First-principles data

formula, symmetry, method, V/N [Å³/atom], experiment
orthorhombic Co1 H2 Ni1, "Pmma, orthorhombic", DFT (r2SCAN), 6.3, -
cubic Sc2O3, -, r2SCANh, 11.8, volume 11.92 Å³/atom (diffraction)
triclinic Bi1 Lu7 Mo4 O24, "P1, triclinic", r2SCAN+U, 12.1, -
PbCuCrS3, Cmcm, r2SCAN+rVV10, 18.3, -
tetragonal Ir1 Pd1 Pt1, "P4/nmm, tetragonal", r2SCAN+rVV10, 14.6, -
monoclinic Mg1 O6 V2, "C2/c, monoclinic", r2SCAN+U, 15.8, Mg1 O6 V2 (C2/m): volume 11.28 Å³/atom (diffraction)
As2Te, R-3, HSE06+D3, 23.8, -
rhombohedral In3 S4, "R-3m, rhombohedral", DFT (r2SCAN), 23.0, In3 S4 (Fd-3m): volume 22.02 Å³/atom (diffraction)